tetragonal SiO2 [I4_1/amd] | PBE+D3(BJ) (remark: doubtful: it includes the strain energy of another functional's geometry) | energy relative to the P6222 structure: 148.1 meV/atom
orthorhombic Na2CsS3 [Amm2] | PW91 (remark: doubtful: it includes the strain energy of another functional's geometry) | energy of formation: -0.84 eV/atom
LiZnAuSn [F-43m], at 6 GPa | r²SCAN | volume: 16.3 Å³/atom
rhombohedral AlCu [R-3m] | MACE-MPA-0 (machine-learned potential) | volume: 13.7 Å³/atom; vs lab value: AlCu (C2/m): volume = 14.03 Å³/atom (diffraction)
NaCrO2 [C2/m], at 8 GPa | GGA-PBEsol | volume: 9.5 Å³/atom
tetragonal NbTeF2 [P4/mmm], under biaxial strain of +2.4% in the (001) plane | MACE-MPA-0 (machine-learned potential) | volume: 23.6 Å³/atom
hexagonal K2SeO [P6_3mc] | SevenNet-l3i5 (machine-learned potential) (remark: doubtful: it relaxed to a cell whose proportions differ from the given one's by over 8%; without LO-TO splitting) | top optical phonon: 649 cm-1
trigonal MnVAsBi [P3m1], fixed MnVAsSb cell | GGA-PBEsol | mean distance to the nearest neighbour: 2.503 Å | mean distance from the Bi site to its 6 nearest neighbours: 2.698 Å